Calculated properties

r2SCAN+D3(BJ)-ATM run on monoclinic LiH4PCO3 in P2_1/c, #14 (remark: doubtful) finished: harmonic average of the effective mass of holes over crystal directions = 4.118 m_0
r2SCAN meta-GGA run on rutile vanadium(IV) oxide in P4_2/mnm, #136, ferromagnetic alignment finished: total magnetic moment per atom = 0.3 Bohr magnetons per atom
HSE06 hybrid DFT run on trigonal Fe7SnAl4 in P-3m1, #164, at the lattice parameters of Fe7GaAl4 finished: total magnetic moment per atom = 1.5 Bohr magnetons per atom
rev-vdW-DF2 run on TiV3S2Se4Te2 in P3m1 finished: DOS near EF (about ±0.4 eV) = 0.677 states/eV per atom, spin polarisation of the electronic states near the Fermi level = -13.67 %, largest atomic spin magnetic moment = 0.869 μ_B
CHGNet 0.3.0 (machine-learned potential) run on LaBi2O4Cl in P4/mmm, -0.5% biaxial strain in the (001) plane finished: V/N = 18 Å^3/atom
SCAN+rVV10 run on rhombohedral LaZrP2 in R-3m, #166 finished: calculated bandgap = 0.0 eV
HSEsol run on orthorhombic Fe2TlTe3 in Cmcm, #63, ↑↑↓↓ spin order finished: largest atomic spin magnetic moment = 2.938 μ_B
rev-vdW-DF2 run on LaPt in P63/mmc finished: V/N = 27 Å^3/atom
r2SCAN meta-GGA run on Sc2CoGa in P4/mmm finished: V/N = 17 Å^3/atom
PET-OMat-S (machine-learned potential) run on tetragonal CuFe4AlTe8 in P-42m, #111 (remark: not the ground state) finished: bulk elastic modulus = 24 GPa
PBEsol+DMFT run on trigonal CoAu2PdIn in P3m1, #156 finished: largest long-lived d-shell local moment in the paramagnetic state = 1.238 μ_B, largest instantaneous d-electron local moment = 1.705 μ_B, quasiparticle mass enhancement = 3.207
MACE-MPA-0 (machine-learned potential) run on rhombohedral DyRbSe2 in R-3m, #166 finished: wavenumber of the lowest-lying optical phonon at the Brillouin zone centre (negative if imaginary) = 60.11 cm^-1
r2SCAN meta-GGA run on 15R-zinc monosulfide, uniaxially strained by -0.75% along [0001] finished: V/N = 19 Å^3/atom; vs experiment: unstrained ZnS (15-layer polytype, R3m): volume = 19.85 Å³/atom (diffraction)
r2SCAN meta-GGA run on CrFe2Ni5 in I4/mmm, -3% biaxial strain in the (001) plane, other dimensions held (remark: doubtful: it relaxed to a cell whose proportions differ from the given one's by over 8%) finished: total magnetic moment per atom = 1.5 Bohr magnetons per atom
optB86b-vdW run on AgCu2I4 in P-42m, +2% biaxial strain in the (110) plane, other dimensions held finished: calculated bandgap = 0.0 eV
optB88-vdW run on hexagonal ordered Ta0.5Nb0.5Pd3 in P-6m2, #187 finished: DOS near EF (about ±0.2 eV) = 0.526 states/eV per atom
DFT (PBEsol) run on tetragonal MgAg2ZrSe4 in I-4, #82, +3.6% biaxial strain parallel to (001) finished: calculated Eg^dir = 1.877 eV
PBEsol+D3 run on trigonal Rb3Cl2Br in P-3m1, #164 finished: C33 = 20.34 GPa, C44 = 11.79 GPa, Voigt-Reuss-Hill Poisson ratio ν_VRH = 0.289, longitudinal sound speed in the polycrystalline material = 2.835 km s⁻¹, aggregate shear-wave velocity VS = 1.544 km s⁻¹, Debye temperature (elastic) = 154.1 K
DFT (PBEsol) run on cubic Pb2NbIrO6 in Fm-3m, #225, at the lattice parameters of Ba2NbIrO6 (remark: doubtful) finished: harmonic average of the effective mass of holes over crystal directions = 1.578 m_0, C44 = -73.39 GPa
r2SCAN meta-GGA run on monoclinic ZrSn3O8 in Cm, #8 finished: theoretical density = 5.557 g/cm³, mean nearest-neighbour (NN) spacing = 1.994 Å, a-axis length = 13.07 Å, unit-cell edge length b = 3.976 Å, unit-cell parameter c = 6.916 Å, interaxial angle β in the conventional cell = 106.9 degrees
EAM (force field) run on orthorhombic Ag3Cu in Pmmn, #59 finished: V/N = 16 Å^3/atom
MEAM (force field) run on CrMn3Ni2 in Amm2, +1.6% biaxial strain in the (001) plane finished: strain energy = 3.954 meV per atom, mean biaxial stress (tension positive) = 3.244 GPa
vdW-DF3-opt2 run on rhombohedral SrTiH4 in R-3m, #166, under 2 GPa finished: DOS near EF (about ±0.2 eV) = 0.353 states/eV per atom
HSE06 hybrid DFT run on orthorhombic PbNa2GeO4 in I222, #23 finished: calculated Eg^dir = 4.288 eV
HSE06+BSE run on rhombohedral BaAl2SnO6 in R-3, #148 finished: BSE refractive index at 589 nm = 1.856
PET-MAD-S 1.6 (machine-learned potential) run on tetragonal NbVS5 in P4/nmm, #129 finished: wavenumber of the lowest-lying optical phonon at the Brillouin zone centre (negative if imaginary) = -64.93 cm^-1
DFT (PBEsol) run on trigonal WSn4C5 in P3m1, #156 finished: DOS near EF (about ±0.2 eV) = 0.231 states/eV per atom
r2SCAN+D3(BJ) run on triclinic C7H5Br2NO2 in P-1, #2, uniaxially strained by -1% along [001] (remark: doubtful) finished: electron effective mass = 5.62 m_0
MACE-MPA-0 (machine-learned potential) run on Ti2TaAlIr4Ru8 in Fmm2 finished: V/N = 15 Å^3/atom
DFT (PBEsol) run on orthorhombic Pb3ZnSe3Te in Pmm2, #25 finished: wavenumber of the lowest-lying optical phonon at the Brillouin zone centre (negative if imaginary) = -33.76 cm^-1
DFT-LDA run on trigonal LiIrS2 in P-3m1, #164 finished: wavenumber of the lowest-lying optical phonon at the Brillouin zone centre (negative if imaginary) = 171.8 cm^-1
r2SCAN meta-GGA run on monoclinic LuGaO3 in C2/m, #12 finished: heat of formation = -2.9 eV/atom